{"formula": "NdTe2", "sg": "P4/nmm", "xc": "MS2", "volume [Å³/atom]": 29.9, "experiment": "volume 29.30 Å³/atom (diffraction)"}
{"formula": "NaCl-type RbI", "xc": "r2SCAN+D3", "static dielectric constant": 4.6, "experiment": "static permittivity 4.94 (298 K, at 5 kHz)"}
{"formula": "antifluorite Be₂B", "xc": "r2SCAN+D4", "lattice constant a [Å]": 4.557, "experiment": "a = 4.672 Å (CaF2 type)"}
{"formula": "δ-Y₂S₃", "xc": "rev-vdW-DF2", "formation energy [eV/atom]": -2.22, "experiment": "formation enthalpy -1180 kJ/mol, or -2.446 eV/atom (298 K)"}